DFT-HSE06 gives GaAlTe2 (I4/mcm) a calculated band gap of 0.78 eV.
optB88-vdW gives BaSrY₂O₅ (P1̄) (biaxial ε_∥ = +1.5%, (001) plane) a calculated band gap of 3.16 eV.
DFT-HSE06 predicts that Ti3B2O (C2/m) has a calculated band gap of 0.00 eV.
r2SCAN+rVV10 gives HfZrPtS₆ (Cm) a calculated band gap of 1.33 eV.
r2SCAN0 predicts that SrMg2Sb2O8 (R-3) has a calculated band gap of 4.83 eV.
DFT-HSE06 predicts that LaIrPdSb2 (P4/nmm) has a calculated band gap of 0.00 eV.
DFT-HSE06 gives AgGaTe₂ (P4̄m2) a calculated band gap of 0.51 eV. As measured, AgGaTe2 (I-42d) has a band gap of 1.36 eV.
DFT-HSE06 predicts that Li₂PbCrO₄ (I4̄2m) has a calculated band gap of 1.86 eV.
HSE06@PBE gives 4H-ZnS (P6₃mc) (+2% [0001] uniaxial strain) a calculated band gap of 3.30 eV. In experiments on unstrained ZnS (4H, P63mc), the band gap is 3.85 eV.
DFT-HSE06 predicts that GaAlBAs₃ (Cm) (cell parameters taken from GaAlBP₃) has a calculated band gap of 1.16 eV.
DFT-HSE06 predicts that La2TiZnAs2O2 (P-4m2) has a calculated band gap of 0.00 eV.
r2SCANh gives C₂₀H₁₆Br₂ (P1̄) a calculated band gap of 4.11 eV.